In the lab, RbH (Fm-3m) shows a = 6.037 Å (rock salt, X-ray diffraction). rock-salt RbH in Fm-3m was studied in PBE0, where its lattice constant a equals 6.017 Å. Measurements on Ag7AsS6 (P213) find a = 10.475 Å (diffraction). Ag7AsS6 in P213 was studied in revPBE, where its lattice constant a equals 10.809 Å. Experiment gives AuCsI3 (I4/mmm) a = 8.285, c = 12.085 Å (tetragonal distorted perovskite, single crystal, 298 K, single-crystal X-ray diffraction). tetragonal AuCsI3 perovskite was studied in revPBE+D3, where its lattice constant a equals 8.255 Å and its lattice constant c equals 12.051 Å. Experimentally, Pd3Ti (P63/mmc) has a = 5.49 Å (hP16). Ni3Ti-type Pd3Ti was studied in revPBE+D3, where its lattice constant a equals 5.441 Å and its lattice constant c equals 8.884 Å. Within PBE0, Li2Mo2O5(SeO3)2 in Pmn21 is found to have a lattice constant a of 8.297 Å, a lattice constant b of 16.780 Å and a lattice constant c of 19.391 Å. In the lab, Pb5S2I6 (C2/m) shows a = 14.338, b = 4.437, c = 14.552 Å (single crystal, single-crystal X-ray diffraction, on the paper's own axes). Within r2SCAN+rVV10, Pb5S2I6 in C2/m is found to have a lattice constant a of 14.400 Å, a lattice constant b of 4.451 Å, a lattice constant c of 14.642 Å and a cell angle β of 98.04 degrees. As measured, CdSiP2 (I-42d) has a = 5.678, c = 10.431 Å (chalcopyrite, 298 K). CdSiP2 chalcopyrite was studied in BLYP, where its lattice constant a equals 5.817 Å and its lattice constant c equals 10.770 Å. When AuTeI (P21/c) is measured, a = 7.313, b = 7.624, c = 7.255 Å (crystal structure determination, on the paper's own axes). Within r2SCAN+rVV10, AuTeI in P2_1/c is found to have a lattice constant a of 7.282 Å, a lattice constant b of 7.672 Å, a lattice constant c of 7.309 Å and a cell angle β of 105.50 degrees. In the lab, MnPSe3 (R-3) shows a = 6.38 Å. Within r²SCAN, MnPSe3 in R-3 is found to have a lattice constant a of 6.389 Å and a lattice constant c of 20.961 Å. As measured, HfO2 (P21/c) has a = 5.117, b = 5.175, c = 5.291 Å (on the paper's own axes). Within MS2, monoclinic HfO2 is found to have a lattice constant a of 5.093 Å, a lattice constant b of 5.179 Å, a lattice constant c of 5.264 Å and a cell angle β of 99.61 degrees. Ti6Na2O13 in C2/m was studied in B3LYP, where its lattice constant a equals 15.233 Å, its lattice constant b equals 3.731 Å, its lattice constant c equals 9.265 Å and its cell angle β equals 99.05 degrees. In the lab, Bi12SiO20 (I23) shows a = 10.103 Å (single crystal). Bi12SiO20 in I23 was studied in LAK, where its lattice constant a equals 10.313 Å. As measured, Sn3N4 (Fd-3m) has a = 9.014 Å (powder X-ray diffraction). spinel Sn3N4 in Fd-3m was studied in GGA-PBEsol, where its lattice constant a equals 9.038 Å. In2La2BaSe7 in Pbam was studied in revTPSS, where its lattice constant a equals 12.150 Å, its lattice constant b equals 12.890 Å and its lattice constant c equals 4.221 Å. Experimentally, EuPO4 (P21/c) has b = 6.864 Å (powder X-ray diffraction, on the paper's own axes). Within r²SCAN, EuPO4 in P21/c is found to have a lattice constant a of 6.365 Å, a lattice constant b of 6.909 Å, a lattice constant c of 8.056 Å and a cell angle β of 126.37 degrees. When Sn2Pd (I41/acd) is measured, a = 6.49, c = 24.39 Å (low-temperature, tI48). Within r2SCAN+D3, alpha-Sn2Pd is found to have a lattice constant a of 6.495 Å and a lattice constant c of 24.401 Å. Experiment gives PbS (Fm-3m) a = 5.94 Å (cubic). galena (PbS) in Fm-3m was studied in HSE06+D3, where its lattice constant a equals 5.871 Å. When YAuGe (P63mc) is measured, a = 4.41, c = 7.309 Å (diffraction). Within HSE06+D3, YAuGe in P63mc is found to have a lattice constant a of 4.387 Å and a lattice constant c of 7.113 Å. When In4Ba5Te4S7 (Imm2) is measured, a = 4.376, b = 39.11, c = 7.345 Å (293 K, diffraction, on the paper's own axes). Within HSE06+D3, In4Ba5Te4S7 in Imm2 is found to have a lattice constant a of 4.337 Å, a lattice constant b of 38.445 Å and a lattice constant c of 7.241 Å. Experiment gives TiS2 (P-3m1) a = 3.4 Å (powder X-ray diffraction). 1T-TiS2 was studied in SCAN, where its lattice constant a equals 3.419 Å and its lattice constant c equals 5.836 Å. When Ho (P63/mmc) is measured, a = 3.578, c = 5.618 Å (hcp, 297 K). Within r2SCAN+rVV10, hcp Ho is found to have a lattice constant a of 3.554 Å and a lattice constant c of 5.679 Å. In experiments on VCsO3 (Pbcm), a = 5.393, b = 12.249, c = 5.786 Å (diffraction, on the paper's own axes). VCsO3 in Pbcm was studied in GGA-PBE (remark: it relaxed far from the starting structure), where its lattice constant a equals 5.950 Å, its lattice constant b equals 13.385 Å and its lattice constant c equals 5.746 Å. As measured, ThO2 (Fm-3m) has a = 5.59 Å (cubic). Within LAK, fluorite ThO2 is found to have a lattice constant a of 5.655 Å. Experiment gives Zn2Zr (Fd-3m) a = 7.39 Å (cubic). C15 Zn2Zr in Fd-3m was studied in r2SCAN+rVV10, where its lattice constant a equals 7.326 Å.